Nd$_2$SnTe (I4$_1$/amd, no. 141)
functional: DFT-r2SCAN
heat of formation: -1.36 eV atom⁻¹

molybdenum ditelluride (P2$_1$/m, no. 11)
functional: r2SCAN+rVV10
surface energy γ of the lowest-energy face in its most stable termination: 0.18 J/m2
work function ϕ of the energetically favoured termination of the easiest-to-form crystal face: 4.75 eV

tetragonal hafnium oxide, (102) facet
functional: DFT-r2SCAN
specific surface energy: 1.29 J/m2

Cu$_2$SiSe$_3$ (Imm2, no. 44)
functional: r2SCAN+rVV10
crystal elongation from the Wulff construction: 1.15
particle flatness (Wulff model): 1.218
area fraction of the dominant facet family in the Wulff shape: 28 %
⟨γ⟩_Wulff: 0.46 J/m2
E$_f$ of a 5 nm nanoparticle: -0.258 eV atom⁻¹
Wulff crystal sphericity: 0.90

La$_5$TcSn$_2$ (Pnma, no. 62)
functional: r2SCAN+rVV10
heat of formation: -0.62 eV atom⁻¹

zircon lutetium orthovanadate
functional: DFT-HSE06
calculated smallest direct gap: 4.48 eV
experiment: band gap 3.8 eV (single crystal)

ErPt$_2$Si$_2$ (P4/nmm, no. 129), (100) facet
functional: DFT-r2SCAN
workfunction: 4.40 eV

potassium tungstate (C2/m, no. 12)
functional: r2SCAN+rVV10
crystal elongation from the Wulff construction: 1.06
particle flatness (Wulff model): 1.156
area fraction of the dominant facet family in the Wulff shape: 27 %
⟨γ⟩_Wulff: 0.37 J/m2
E$_f$ of a 5 nm nanoparticle: -2.335 eV atom⁻¹
Wulff crystal sphericity: 0.93

Zr2Fe3Ir (P63/mmc)
functional: DFT-r2SCAN
net spin moment: 0.00 μ_B/atom

Hf6Nb30C37 (P-31m), no spin
functional: DFT-r2SCAN
V/N: 11.4 Å^3/atom

monoclinic lanthanum tantalate (P2$_1$/c, no. 14), S$_{\mathrm{i}}$
functional: the study of a defect (r2SCAN, against HSE06's band edges)
ΔH$_f$ of the defect at E$_F$ = E$_{VBM}$ + E$_g$/2 in its most favorable growth limit: 2.33 eV
ΔE$_f$ of the interstitial (E$_F$ at mid-gap, μ of the pure element): 2.33 eV

Cd$_4$Te$_2$SeS (I-42m, no. 121)
functional: r2SCAN+rVV10
incompressibility: 50 GPa

sodium germanate (Cmc2$_1$, no. 36)
functional: r2SCAN+rVV10
V/N: 13.6 Å^3/atom
experiment: volume 13.83 Å³/atom (diffraction)

Sr$_{23}$NiNb$_4$O$_{32}$ (P1, no. 1)
functional: DFT-r2SCAN
V/N: 17.2 Å^3/atom

chalcopyrite-type zinc tin antimonide
functional: DFT-r2SCAN
net spin moment: 0.00 μ_B/atom

Zr3BiTe (P4/nmm)
functional: DFT-r2SCAN
net spin moment: 0.00 μ_B/atom

Ni$_5$SiB (P4/mmm, no. 123), (111) facet
functional: DFT-r2SCAN
workfunction: 5.00 eV

Mg$_3$Cd$_8$SnTe$_{12}$ (P1, no. 1)
functional: HSEsol
calculated band gap with SOC: 1.00 eV
calculated density: 5.27 g/cm^3
energy above the convex hull of competing phases: 45 meV atom⁻¹

BaCu$_2$Te$_2$ (Pnma, no. 62)
functional: r2SCAN+rVV10
heat of formation: -0.86 eV atom⁻¹

Hf$_2$TiSi$_2$ (P4/mbm, no. 127), (211) facet
functional: DFT-r2SCAN
molecular H$_2$O adsorption energy (DFT, r2SCAN): -1.28 eV

Mg$_2$Cd$_2$TeSe$_3$ (C2, no. 5)
functional: DFT-r2SCAN
shear modulus of elasticity: 16 GPa
modulus of elasticity in tension: 42 GPa

Mg$_2$Cr$_3$SbS$_8$ (R-3m, no. 166), neutral Vac$_{\mathrm{Cr}}$
functional: DFT-r2SCAN
change in net spin moment caused by a single vacancy: 1.92 μB

LiAgIn$_2$S$_4$ (I-4, no. 82)
functional: DFT-HSE06
calculated smallest direct gap: 2.40 eV
calculated band gap with SOC: 2.39 eV

MgHfN$_2$ (I4$_1$/amd, no. 141)
functional: a search for surface states (r2SCAN)
remark: may differ on a face or cut of like energy
calculated extent of unoccupied surface states into the band gap: 0.00 eV
calculated intrusion of filled surface bands into the bulk gap: 0.21 eV
calculated part of the energy gap E$_g$ taken up by surface states: 0.21 eV